First-principles data

Cu3FeS4 (space group I-42m, no. 121)
functional: HSE06 hybrid DFT
total magnetic moment per atom: 0.38 μ_B/atom

Sc2CrIr9 (space group P4/mmm, no. 123)
functional: r2SCAN meta-GGA
total magnetic moment per atom: 0.07 μ_B/atom

CoPtCu2Al4 (space group P4mm, no. 99)
functional: DFT (PBEsol)
total magnetic moment per atom: 0.05 μ_B/atom

C5H10N2NiO8 (space group P-1), at 4 GPa
functional: r2SCAN+rVV10
total magnetic moment per atom: 0.08 μ_B/atom

SrPbLa2CoTe2O12 (space group R3, no. 146), on the lattice of BaSrLa2CoTe2O12
functional: r2SCAN+rVV10
total magnetic moment per atom: 0.16 μ_B/atom

CrGaSe3 (space group P21/m), spins alternating (010) planes
functional: TM
total magnetic moment per atom: 0.00 μ_B/atom

InGaCrAlO6 (space group R3, no. 146), spins 120° spiral
functional: PBEsol+U
total magnetic moment per atom: 0.00 μ_B/atom

NbFe4Rh (space group F-43m, no. 216), spins parallel
functional: HSE06 hybrid DFT
total magnetic moment per atom: 1.77 μ_B/atom

Fe6InSb (space group P4/mmm, no. 123), +1.2% biaxial strain in the (001) plane
functional: HSE12
total magnetic moment per atom: 2.25 μ_B/atom

CrRhPd6 (space group P4/mmm, no. 123)
functional: MS-PBEl
remark: doubtful
total magnetic moment per atom: 0.00 μ_B/atom

cobalt metal (Co) (space group Pm-3n, no. 223)
functional: rSCAN
total magnetic moment per atom: 1.83 μ_B/atom
experiment: Co (close-packed): saturation moment per atom = 1.7 μB

Sc3RhCo2 (space group I4/mmm), at 4.5 GPa
functional: DFT (PBEsol)
total magnetic moment per atom: 0.00 μ_B/atom

Fe3B (space group I-42m), -3.6% biaxial strain in the (100) plane
functional: r2SCAN meta-GGA
total magnetic moment per atom: 1.62 μ_B/atom

MnRuSi (space group Cm), on the lattice of MnFeSi
functional: DFT (PBEsol)
total magnetic moment per atom: 0.00 μ_B/atom

Au2FeGeSe4 (space group Pmn2_1, no. 31)
functional: mBEEF
remark: not the ground state
total magnetic moment per atom: 0.46 μ_B/atom

CoRu2Sb (space group Fm-3m, no. 225), +1% biaxial strain in the (111) plane
functional: DFT (PBEsol)
total magnetic moment per atom: 0.68 μ_B/atom

Ti2Cr2CN3 (space group Cmm2), +0.5% uniaxial strain along [001]
functional: r2SCAN meta-GGA
total magnetic moment per atom: 0.00 μ_B/atom

Pd2Au3CoIn3 (space group P-62m, no. 189), at 5 GPa
functional: r2SCAN meta-GGA
total magnetic moment per atom: 0.19 μ_B/atom

Cs2NiRhS4 (space group P2/c, no. 13)
functional: r2SCAN+rVV10
total magnetic moment per atom: 0.12 μ_B/atom

GdAgOSe (space group P4/nmm, no. 129)
functional: HLE17
total magnetic moment per atom: 1.75 μ_B/atom

CrFe3Te4 (space group P-43m), -3% biaxial strain in the (001) plane, other dimensions held
functional: DFT (PBEsol)
total magnetic moment per atom: 0.81 μ_B/atom

CoCu2Al3 (space group P4/mmm, no. 123)
functional: LAK
total magnetic moment per atom: 0.12 μ_B/atom

TiMnPt2 (space group P4/mmm, no. 123), on the lattice of ZrMnPt2
functional: PBEsol+SOC
remark: doubtful
total magnetic moment per atom: 0.71 μ_B/atom

C14H24CoN2O15As4 (space group C2/c, no. 15)
functional: PBEsol+SOC
total magnetic moment per atom: 0.05 μ_B/atom

Ba2PbMnO6 (space group P-3m1, no. 164), spins up-up-down
functional: SCAN0
total magnetic moment per atom: 0.10 μ_B/atom

Mn3WO6 (space group R-3, no. 148), -1.5% uniaxial strain along [11-20], other dimensions held
functional: rSCAN
remark: not the ground state
total magnetic moment per atom: 1.50 μ_B/atom

Fe14AlSn (space group Cmmm), +2% biaxial strain in the (010) plane, other dimensions held
functional: r2SCAN meta-GGA
total magnetic moment per atom: 2.33 μ_B/atom

Cu3Au-type MnPt3
functional: r2SCAN meta-GGA
total magnetic moment per atom: 1.15 μ_B/atom
experiment: net moment = 1.01 μB/atom (give or take 0.08, on a bulk sample)

NbMoPt6 (space group P4/mmm, no. 123)
functional: r2SCAN meta-GGA
total magnetic moment per atom: 0.38 μ_B/atom

V5CuFe4 (space group P4/mmm)
functional: LDA (VWN)
total magnetic moment per atom: 0.00 μ_B/atom

CoPt (space group R-3m), at 10 GPa
functional: LAK
total magnetic moment per atom: 1.12 μ_B/atom
experiment: CoPt (tetragonal, P4/mmm) at ambient pressure: saturation moment per atom = 1.18 μB

Hf2CoAl3 (space group P6_3/mmc, no. 194)
functional: LDA (VWN)
total magnetic moment per atom: 0.00 μ_B/atom